Calculated properties

formula  space group  case  theory  remark  result  observed
Ba2GeS3  C2/c  -  DFT-r2SCAN  -  calculated smallest direct gap 2.597 eV  -
C4H10N4O2  P-1  at 1 GPa  DFT (LDA)  doubtful: the cells may differ in a second way, such as a distortion that only some of them made, so their differences needn't come from the stated change  calculated smallest direct gap 4.808 eV  -
Cd2Hg2ZnSe3S2  Cm  +1% biaxial strain in the (100) plane  GW (G0W0@r2SCAN)  -  calculated smallest direct gap 0.859 eV  -
Zn2CaCs2S4  C2/m  -1% uniaxial strain along [010]  DFT-HSE06  -  calculated smallest direct gap 3.581 eV; strain energy per atom 0.514 meV/atom; uniaxial stress (tension positive) -0.613 GPa  -
B2AsP  P-4m2  -  DD-r2SCANH  -  calculated smallest direct gap 1.556 eV  -
NaO3I  R3m  -  AM05  -  calculated smallest direct gap 2.304 eV  -
strontium chloride (SrCl2)  P63/mmc  -  HSE06+D3  -  calculated smallest direct gap 5.040 eV  SrCl2 (Fm-3m): band gap = 7.5 eV
BiInLi2Cl6  R-3  -  DFT-PBEsol  -  calculated smallest direct gap 2.656 eV  -
molybdenum diselenide (MoSe2)  P-6m2  at 4 GPa  HSE06+D3  -  calculated smallest direct gap 2.083 eV; hole effective mass (harmonic mean over directions) 0.854 m_0  MoSe2 (P63/mmc) at ambient pressure: smallest direct gap = 1.57 eV (300 K, A exciton transition energy, exciton binding not added); MoSe2 (phase not stated): hole mass = 0.75 m_e (monolayer, spin-resolved, heavier of two spin-split valence bands)
SbS2  C2/m  started as C2/m  r2SCAN+D4  -  calculated smallest direct gap 1.650 eV  -
Li5NBr2  Immm  -  TASK  -  calculated smallest direct gap 4.190 eV  -
Mo2ZrSe8  P-3m1  -  HSE06+D3(BJ)  -  calculated smallest direct gap 0.700 eV  -
InKCl3  R-3  -  DFT-HSE06  -  calculated smallest direct gap 3.397 eV  -
CuFeSr2O4  C2/m  at 1.5 GPa  PBE0  -  calculated smallest direct gap 3.443 eV; maximum local spin moment 2.635 Bohr magnetons  -
CdCuAgSiTe4  I-4  +1.6% biaxial strain in the (001) plane  DFT-HSE06  -  calculated smallest direct gap 1.067 eV; strain energy per atom 2.602 meV/atom; average in-plane stress (σ_xx + σ_yy)/2 (tensile > 0) 0.837 GPa  -
Al2InAs3  Imm2  +1% uniaxial strain along [001]  DFT-r2SCAN  -  calculated smallest direct gap 1.577 eV  -
RuTiBr6  P-31m  +1% biaxial strain in the (0001) plane  HLE17  -  calculated smallest direct gap 0.805 eV  -
ordered In0.6Al0.4As0.2Sb0.8  Imm2  -  DFT-PBEsol  doubtful: the gap is so narrow that the bands may be crossed or inverted  calculated smallest direct gap 0.127 eV  -
ordered Cs0.5K0.5AuCl4  C2  +1.5% shear strain between [010] and [001]  DFT-HSE06  -  calculated smallest direct gap 3.385 eV; strain energy per atom 0.129 meV/atom; shear stress τ 0.081 GPa  -
ordered Ga0.5Al0.5Bi  Pmm2  -1.5% biaxial strain in the (001) plane  r2SCANh  -  calculated smallest direct gap 0.184 eV  -
W3S2Se2Te2  P3m1  at 1 GPa  CAM-B3LYP  doubtful: the step to a band edge, which was taken from another method's bands, may not hold here  calculated smallest direct gap 4.580 eV  -
Sc2SeTe2  R-3m  +1.6% biaxial strain in the (0001) plane  DFT-HSE06  -  calculated smallest direct gap 1.808 eV  -
Ba2CdSe2F2  P-4m2  +2.4% shear strain between [100] and [001]  WC  -  calculated smallest direct gap 1.848 eV  -
Pb3As2O8  C2/m  -  HSEsol  -  calculated smallest direct gap 4.435 eV  -
Ga2CaSr2P4  P1  +1.5% uniaxial strain along [100]  DFT-HSE06  -  calculated smallest direct gap 1.937 eV  -
AlGa6N2As5  Cm  -1.2% uniaxial strain along [010]  DFT-r2SCAN  -  calculated smallest direct gap 0.364 eV  -
CuAgCs2Br6  I4/mmm  +1% biaxial strain in the (001) plane  MN12-SX  -  calculated smallest direct gap 0.583 eV  -
Ag2CdSiSe2Te2  Fmm2  -  DFT-HSE06  -  calculated smallest direct gap 1.044 eV  -
TaNa2CsSe3S  Cm  -  DFT-r2SCAN  -  calculated smallest direct gap 2.443 eV  -
HgPb3SSe3  Pm  -  DFT-PBEsol  -  calculated smallest direct gap 1.002 eV  -
SrCuSBr  P4/nmm  -  CAM-B3LYP  -  calculated smallest direct gap 4.916 eV  -
WSSe  P-6m2  +1% biaxial strain in the (0001) plane, other dimensions held  GLLB-SC  -  calculated smallest direct gap 0.961 eV  WSSe (alloy, P63/mmc): optical gap = 1.77 eV (1 layer, micro-photoluminescence peak)